rVV10 gives trigonal Sc2Ge2SeS4 (#156) a density ρ of 3.727 g/cm³, an average nearest-neighbor distance of 2.661 angstrom, a lattice parameter along the a axis of 3.834 angstrom, a lattice parameter c of 15.48 angstrom, a mean nearest-neighbour (NN) distance of selenium for a coordination number of 3 of 2.617 angstrom and a mean nearest-neighbour (NN) distance of sulfur for a coordination number of 3 of 2.687 angstrom.

GGA-PBEsol predicts that HfSi3O8 (Immm) has a density ρ of 5.982 g/cm³, an average nearest-neighbor distance of 1.808 angstrom, a lattice parameter along the a axis of 5.693 angstrom, a b-axis lattice constant of 6.037 angstrom, a lattice parameter c of 6.313 angstrom and a mean nearest-neighbour (NN) distance of silicon for a coordination number of 6 of 1.825 angstrom.

GGA-PBEsol predicts that rhombohedral NaLiVBiO6 (#146) has a density ρ of 5.392 g/cm³, an average nearest-neighbor distance of 1.950 angstrom, a lattice parameter along the a axis of 5.281 angstrom, a lattice parameter c of 14.76 angstrom, a mean nearest-neighbour (NN) distance of lithium for a coordination number of 3 of 2.021 angstrom and a mean nearest-neighbour (NN) distance of sodium for a coordination number of 3 of 2.340 angstrom.

r²SCAN gives orthorhombic CsRbAs2O4 (#26) a density ρ of 4.207 g/cm³, an average nearest-neighbor distance of 2.041 angstrom, a lattice parameter along the a axis of 5.551 angstrom, a b-axis lattice constant of 7.635 angstrom, a lattice parameter c of 8.052 angstrom and a mean nearest-neighbour (NN) distance of rubidium for a coordination number of 8 of 3.136 angstrom.

r²SCAN predicts that monoclinic Al5BO (#5) has a density ρ of 2.149 g/cm³, an average nearest-neighbor distance of 1.966 angstrom, a lattice parameter along the a axis of 11.78 angstrom, a b-axis lattice constant of 7.097 angstrom, a lattice parameter c of 7.320 angstrom and a lattice angle β of the conventional cell of 125.2 °.

GGA-PBEsol predicts that triclinic ZnInAl3 (#2) has a density ρ of 4.817 g/cm³, an average nearest-neighbor distance of 2.741 angstrom, a lattice parameter along the a axis of 5.228 angstrom, a b-axis lattice constant of 5.597 angstrom, a lattice parameter c of 6.538 angstrom and a mean nearest-neighbour (NN) distance of zinc for a coordination number of 12 of 2.997 angstrom.

GGA-PBEsol gives rhombohedral CdZnAl3GaO8 (#160) a density ρ of 5.277 g/cm³, an average nearest-neighbor distance of 1.945 angstrom, a lattice parameter along the a axis of 5.847 angstrom, a lattice parameter c of 14.56 angstrom, a mean nearest-neighbour (NN) distance of gallium for a coordination number of 6 of 2.001 angstrom and a mean nearest-neighbour (NN) distance of aluminum for a coordination number of 6 of 1.935 angstrom.

GGA-PBE gives orthorhombic Cr2MoWN4 (#42) (remark: doubtful) a density ρ of 9.870 g/cm³, an average nearest-neighbor distance of 2.089 angstrom, a lattice parameter along the a axis of 5.494 angstrom, a b-axis lattice constant of 5.595 angstrom, a lattice parameter c of 9.629 angstrom and a mean nearest-neighbour (NN) distance of tungsten for a coordination number of 6 of 2.132 angstrom.

GGA-PBEsol gives triclinic Sc3InGa4N8 (#1) a density ρ of 5.160 g/cm³, an average nearest-neighbor distance of 1.988 angstrom, a lattice parameter along the a axis of 6.262 angstrom, a b-axis lattice constant of 6.263 angstrom, a lattice parameter c of 6.653 angstrom and a mean nearest-neighbour (NN) distance of indium for a coordination number of 4 of 2.133 angstrom.

GGA-PBEsol predicts that monoclinic PdPt3Ge2Si2 (#6) has a density ρ of 11.99 g/cm³, an average nearest-neighbor distance of 2.453 angstrom, a lattice parameter along the a axis of 5.702 angstrom, a b-axis lattice constant of 3.599 angstrom, a lattice parameter c of 6.027 angstrom and a lattice angle β of the conventional cell of 90.07 °.

GGA-PBE gives cubic ordered Hf0.5Zr0.5Mo2 (#216) a density ρ of 9.917 g/cm³, an average nearest-neighbor distance of 2.839 angstrom, a lattice parameter along the a axis of 7.593 angstrom and a mean nearest-neighbour (NN) distance of molybdenum for a coordination number of 6 of 2.684 angstrom.

DFT-LDA predicts that cubic Na4TaNb3O12 (#229) has a density ρ of 5.137 g/cm³, an average nearest-neighbor distance of 2.120 angstrom, a lattice parameter along the a axis of 7.834 angstrom, a mean nearest-neighbour (NN) distance of tantalum for a coordination number of 6 of 1.960 angstrom and a mean nearest-neighbour (NN) distance of niobium for a coordination number of 6 of 1.958 angstrom.

GGA-PBEsol predicts that cubic B4P3N (#215) has a density ρ of 3.108 g/cm³, an average nearest-neighbor distance of 1.781 angstrom, a lattice parameter along the a axis of 4.313 angstrom, a mean nearest-neighbour (NN) distance of nitrogen for a coordination number of 4 of 1.689 angstrom and a mean nearest-neighbour (NN) distance of phosphorus for a coordination number of 4 of 1.934 angstrom.

GGA-PBEsol gives B2 AlCo a density ρ of 6.295 g/cm³, an average nearest-neighbor distance of 2.451 angstrom, a mean nearest-neighbour (NN) distance of aluminum for a coordination number of 12 of 2.577 angstrom and a mean nearest-neighbour (NN) distance of cobalt for a coordination number of 12 of 2.577 angstrom. In the lab, it shows a density of 6.14 g/cm³ (B2, from lattice parameters).

GGA-PBEsol predicts that monoclinic Nb5Te2S2 (#12) has a density ρ of 7.806 g/cm³, an average nearest-neighbor distance of 2.568 angstrom, a lattice parameter along the a axis of 13.62 angstrom, a b-axis lattice constant of 3.434 angstrom, a lattice parameter c of 9.463 angstrom and a lattice angle β of the conventional cell of 131.1 °.

GGA-PBEsol predicts that hexagonal Pd6Si2Ge (#174) has a density ρ of 9.964 g/cm³, an average nearest-neighbor distance of 2.477 angstrom, a lattice parameter along the a axis of 6.555 angstrom, a lattice parameter c of 3.436 angstrom, a mean nearest-neighbour (NN) distance of germanium for a coordination number of 9 of 2.640 angstrom and a mean nearest-neighbour (NN) distance of silicon for a coordination number of 9 of 2.505 angstrom.

GGA-PBEsol predicts that monoclinic SnPb2HgSeTe3 (#6) has a density ρ of 8.023 g/cm³, an average nearest-neighbor distance of 2.882 angstrom, a lattice parameter along the a axis of 7.504 angstrom, a b-axis lattice constant of 4.499 angstrom, a lattice parameter c of 7.608 angstrom and a lattice angle β of the conventional cell of 105.6 °.

GGA-PBEsol predicts that Zn3Ag (Imm2) has a density ρ of 8.642 g/cm³, an average nearest-neighbor distance of 2.695 angstrom, a lattice parameter along the a axis of 2.798 angstrom, a b-axis lattice constant of 8.712 angstrom, a lattice parameter c of 4.793 angstrom and a mean nearest-neighbour (NN) distance of zinc for a coordination number of 12 of 2.744 angstrom.

GGA-PBEsol predicts that tetragonal AuReO4 (#88) has a density ρ of 9.124 g/cm³, an average nearest-neighbor distance of 1.866 angstrom, a lattice parameter along the a axis of 5.456 angstrom, a lattice parameter c of 10.94 angstrom and a mean nearest-neighbour (NN) distance of gold for a coordination number of 8 of 2.531 angstrom.

GGA-PBE predicts that L10 AgAu has a density ρ of 14.13 g/cm³, an average nearest-neighbor distance of 2.921 angstrom, a mean nearest-neighbour (NN) distance of gold for a coordination number of 12 of 2.937 angstrom and a mean nearest-neighbour (NN) distance of silver for a coordination number of 12 of 2.937 angstrom.

DFT-LDA predicts that cubic ordered Zn0.75Cd0.25Te (#215) has a density ρ of 5.959 g/cm³, an average nearest-neighbor distance of 2.631 angstrom, a lattice parameter along the a axis of 6.111 angstrom, a mean nearest-neighbour (NN) distance of zinc for a coordination number of 4 of 2.614 angstrom and a mean nearest-neighbour (NN) distance of cadmium for a coordination number of 4 of 2.748 angstrom.

GGA-PBE gives hexagonal Pd2Ge (P-62m) a density ρ of 10.25 g/cm³, an average nearest-neighbor distance of 2.561 angstrom, a lattice parameter along the a axis of 6.801 angstrom, a lattice parameter c of 3.464 angstrom and a mean nearest-neighbour (NN) distance of germanium for a coordination number of 9 of 2.624 angstrom. In experiments on Pd2Ge (P-62m), the density is 10.69 g/cm³ (Fe2P type, X-ray density) and a = 6.712, c = 3.408 Å (Fe2P type).

r²SCAN predicts that tetragonal Cs2CdPbBr6 (#123) has a density ρ of 4.674 g/cm³, an average nearest-neighbor distance of 3.048 angstrom, a mean nearest-neighbour (NN) distance of lead for a coordination number of 6 of 2.947 angstrom and a mean nearest-neighbour (NN) distance of cadmium for a coordination number of 6 of 2.793 angstrom.

GGA-PBEsol gives monoclinic Zn6AsP2Br3 (#3) a density ρ of 4.991 g/cm³, an average nearest-neighbor distance of 2.364 angstrom, a lattice parameter along the a axis of 6.916 angstrom, a b-axis lattice constant of 4.003 angstrom, a lattice parameter c of 9.240 angstrom and a lattice angle β of the conventional cell of 90.65 °.

GGA-PBEsol predicts that monoclinic ordered GeSe1.5S0.5 (#5) has a density ρ of 4.407 g/cm³, an average nearest-neighbor distance of 2.306 angstrom, a lattice parameter along the a axis of 10.94 angstrom, a b-axis lattice constant of 5.796 angstrom, a lattice parameter c of 5.697 angstrom and a lattice angle β of the conventional cell of 120.3 °.

GGA-PBE gives orthorhombic Mg2Zn2SnSiO8 (#44) a density ρ of 4.936 g/cm³, an average nearest-neighbor distance of 1.893 angstrom, a lattice parameter along the a axis of 5.960 angstrom, a b-axis lattice constant of 6.036 angstrom, a lattice parameter c of 8.493 angstrom and a mean nearest-neighbour (NN) distance of silicon for a coordination number of 4 of 1.701 angstrom.

GGA-PBEsol gives monoclinic SnCSi4 (#13) a density ρ of 3.785 g/cm³, an average nearest-neighbor distance of 2.045 angstrom, a lattice parameter along the a axis of 5.291 angstrom, a b-axis lattice constant of 5.302 angstrom, a lattice parameter c of 8.041 angstrom and a lattice angle β of the conventional cell of 109.0 °.

GGA-PBEsol predicts that orthorhombic Li2CaNb2O7 (#63) has a density ρ of 4.273 g/cm³, an average nearest-neighbor distance of 1.975 angstrom, a lattice parameter along the a axis of 17.98 angstrom, a b-axis lattice constant of 5.505 angstrom, a lattice parameter c of 5.523 angstrom and a mean nearest-neighbour (NN) distance of calcium for a coordination number of 12 of 2.716 angstrom.

GGA-PBE gives tetragonal Pb2HfTiO6 (#87) a density ρ of 9.199 g/cm³, an average nearest-neighbor distance of 2.137 angstrom, a lattice parameter along the a axis of 5.710 angstrom, a lattice parameter c of 8.159 angstrom and a mean nearest-neighbour (NN) distance of lead for a coordination number of 12 of 2.870 angstrom.

r²SCAN predicts that TaNb3P4 (Pmm2) has a density ρ of 7.591 g/cm³, an average nearest-neighbor distance of 2.539 angstrom, a lattice parameter along the a axis of 3.329 angstrom, a b-axis lattice constant of 6.650 angstrom, a lattice parameter c of 5.766 angstrom and a mean nearest-neighbour (NN) distance of phosphorus for a coordination number of 6 of 2.541 angstrom.

GGA-PBEsol predicts that AlGa3Sb4 (P-43m) has a density ρ of 5.222 g/cm³, an average nearest-neighbor distance of 2.651 angstrom, a lattice parameter along the a axis of 6.127 angstrom, a mean nearest-neighbour (NN) distance of gallium for a coordination number of 4 of 2.650 angstrom and a mean nearest-neighbour (NN) distance of aluminum for a coordination number of 4 of 2.663 angstrom.

GGA-PBE gives perovskite sodium metaantimonate (#62) a density ρ of 5.414 g/cm³, an average nearest-neighbor distance of 2.071 angstrom, a lattice parameter along the a axis of 5.540 angstrom, a b-axis lattice constant of 7.795 angstrom, a lattice parameter c of 5.476 angstrom and a mean nearest-neighbour (NN) distance of antimony for a coordination number of 6 of 2.014 angstrom. When NaSbO3 (Pnma) is measured, a = 5.438, b = 7.662, c = 5.382 Å (diffraction, on the paper's own axes). When NaSbO3 (brizziite, R-3) is measured, the density is 4.95 g/cm³ (calculated from X-ray cell).